Computed values

B2NP (Amm2, no. 38) (1 GPa) was studied in r2SCAN+D3(BJ), where its a-axis length equals 6.846 Å, its unit-cell parameter b equals 2.826 Å, its length of lattice vector c equals 15.04 Å, its mass per unit volume equals 2.280 g/cm^3, its average nearest-neighbor distance equals 1.576 Å and its smallest first-neighbour distance of nitrogen equals 1.411 Å. beta′-AgZn (Pm-3m, no. 221) was studied in PW91 (remark: doubtful), where its avg. Fermi velocity v_F equals 14.25 10⁵ m/s. Within PBE+U, MnCrSrO4 (Pmmn, no. 59) is found to have a net spin moment of 0.00 μ_B/atom. Within PBE+U, K2V2OF10 (P2/c) is found to have a formation energy per atom of -2.96 eV atom⁻¹. TaSiC2 (P3m1, no. 156) was studied in r2SCAN meta-GGA, where its density of states within about 0.4 eV of the Fermi energy equals 0.286 states/eV per atom. VAg2MgF7 (Imma, no. 74) was studied in PBE+U, where its formation energy per atom equals -2.68 eV atom⁻¹. GeTi2O6 (C2, no. 5) was studied in DFT (PBEsol) (remark: doubtful), where its mass per unit volume equals 2.853 g/cm^3, its a-axis length equals 9.251 Å, its length of lattice vector c equals 5.951 Å and its conventional-cell β equals 92.37 degrees. Within DFT (PBE), TiZrSr2O6 (P4mm, no. 99) is found to have a formation energy per atom of -3.17 eV atom⁻¹. Within DFT (PBEsol), AlGa3N4 (P3m1, no. 156) (10 GPa) is found to have an a-axis length of 3.115 Å, a length of lattice vector c of 10.12 Å, a mass per unit volume of 5.707 g/cm^3, an average nearest-neighbor distance of 1.895 Å, a smallest first-neighbour distance of aluminum of 1.867 Å and a maximum distance from Al to its first-shell neighbors of 1.884 Å. Within DFT-LDA, SnPbSSe (Pmm2, no. 25) (under biaxial strain of -2.25% in the (001) plane, other dimensions fixed) is found to have a softest optical mode frequency at q = 0 (negative if unstable) of 47.04 cm-1. GeSi3O8 (C2, no. 5) (-0.8% equibiaxial strain in (001)) was studied in WC, where its theoretical band-gap energy equals 5.02 eV. Within RPBE, Sn3ZrS8 (R-3m, no. 166) is found to have an electron effective mass of 0.19 m₀. Al6Re (Cmcm, no. 63) (+0.8% [100] uniaxial strain) was studied in DFT (PBEsol), where its theoretical band-gap energy equals 0.00 eV. In the lab, unstrained Al6Re (Cmcm) shows a band gap of 0 eV (a metal, no gap). lithium manganese(II) phosphate (Fdd2, no. 43) was studied in PW91 (remark: not the ground state), where its formation energy per atom equals -2.18 eV atom⁻¹. W2Mo (Fmmm) was studied in PET-OMat-S (machine-learned potential), where its volume per atom equals 16.0 Å^3/atom. MoHfN2 (P4/mmm, no. 123) was studied in MS2 (remark: doubtful: it includes the strain energy of another functional's geometry), where its formation energy per atom equals -0.96 eV atom⁻¹. scheelite-type NaO4I (I41/a) was studied in DFT (PBE), where its static dielectric constant κ equals 9.3. Experiment gives it a static permittivity of 6.3 (scheelite structure, polycrystal, 298 K). Within DFT (PBE), AlInSc2N4 (C2/m, no. 12) (+2.4% [100] uniaxial strain) is found to have a volume per atom of 11.3 Å^3/atom. rock-salt PbSe (Fm-3m) (started as R3m) was studied in r2SCAN+rVV10+SOC, where its volume per atom equals 28.7 Å^3/atom. In experiments on it, the volume is 28.45 Å³/atom (120 K, diffraction). Within rev-vdW-DF2, a free-standing 2D crystal of gallium monosulfide (+1.5% in-plane biaxial strain) is found to have an electron affinity χ of 4.24 eV. Within DFT (PBEsol), ScIn3Cd2O8 (R-3m, no. 166) (in the unit cell of Cd2In3AlO8) is found to have an average nearest-neighbor distance of 2.124 Å and an average nearest-neighbor distance at the 6-coordinate Sc site of 2.098 Å. Within DFT (PBE), MoTiLi2O6 (R3, no. 146) (+1.5% equibiaxial strain in (11-20)) is found to have a hole effective mass (harmonic mean over directions) of 2.218 m₀, a total energy per atom referenced to zero strain of 2.661 meV per atom and an average in-plane stress (tensile positive) of 2.803 GPa. Within DFT (PBEsol), Al5Ti3 (Pmmm, no. 47) (+2% axial strain along [100] at fixed cross-section) is found to have an average nearest-neighbor distance of 2.765 Å, a smallest first-neighbour distance of aluminum of 2.745 Å and a maximum distance from Al to its first-shell neighbors of 2.924 Å. BST 50/50 (P4/mmm, no. 123) (-1.5% equibiaxial strain in (001)) was studied in PET-OMat-S (machine-learned potential), where its volume per atom equals 12.4 Å^3/atom.